Simulation summary

CsNaSe (#131) by mBEEF → mean atomic volume 41.0 Å³/atom; vs observed: CsNaSe (P4/nmm): volume = 33.56 Å³/atom (diffraction)
Pt2Te2ClF3 (#1) by rVV10 → mean shortest distance from F to any other atom 2.135 Å
Zr3PdAl3Si2 (#189) by HSE06 hybrid DFT → lowest Γ-point phonon frequency excluding acoustic modes (imaginary reported as negative) 68.02 cm^-1
CaCdSn (#186) by HSE06 hybrid DFT → mean atomic volume 26.7 Å³/atom
TiNbMoPt (#216) by RPA@PBEsol (remark: doubtful: it includes the strain energy of another functional's geometry) → E_f -0.43 eV/atom
ordered Ta0.125Nb0.875 (#123) by HSE06 hybrid DFT → mean atomic volume 17.9 Å³/atom
Ni2AuZn (#65) by DFT (PBEsol) (remark: doubtful) → mean Fermi velocity ⟨vF⟩ 3.261 10⁵ m/s
CuC4N3 (#46), in the unit cell of AgC4N3 by rVV10 → lowest Γ-point phonon frequency excluding acoustic modes (imaginary reported as negative) 53.64 cm^-1
In4AlGaN4Sb2 (P1) by r2SCAN meta-GGA → mean atomic volume 18.3 Å³/atom
Sr2AuN (#166) by PBEsol+D3 → mean atomic volume 22.7 Å³/atom; vs observed: Sr2AuN (Cmcm): volume = 23.61 Å³/atom (diffraction)
Fe5W3 (#155) by DFT (PBEsol) → mean atomic volume 12.4 Å³/atom
MgPd2Ga (#225) by MS2 → mean atomic volume 14.7 Å³/atom
HfTiVN3 (#156), +0.8% equibiaxial strain in (0001) by DFT (PBEsol) → mean atomic volume 9.8 Å³/atom
TiNiCuAl (#186) by PET-OMat-S (machine-learned potential) → G_VRH 60.09 GPa, aggregate Young's modulus Y (VRH) 157.5 GPa, C11 232.1 GPa, C12 103.7 GPa, C13 82.10 GPa, C33 244.7 GPa
In4Al3As2Sb5 (#160) by r2SCAN+rVV10 → E_f -0.24 eV/atom
Bi2Sb2S3Te3 (#166) by PET-MAD-S 1.6+D3(BJ) (machine-learned potential) (remark: without LO-TO splitting) → highest Γ-point phonon frequency 246 cm^-1